HISS predicts that VRh (space group P2/m) has a volume of 13.1 Å³ per atom. Experiment gives VRh (P4/mmm) a volume of 13.58 Å³/atom (diffraction).

HSE06 predicts that TlSbF4 (space group C2) (+2% biaxial strain in the (001) plane) has a lowest q = 0 optical phonon frequency ν_opt (minus sign if imaginary) of 37.92 cm⁻¹.

HSE06 gives SiGe9 (space group I-4m2) (-0.8% uniaxial strain along [110]) a volume of 22.6 Å³ per atom.

PBEsol gives Sr4AsP11 (space group P1) (remark: without LO-TO splitting) a highest phonon wavenumber at q = 0 (without LO–TO splitting) of 468 cm⁻¹.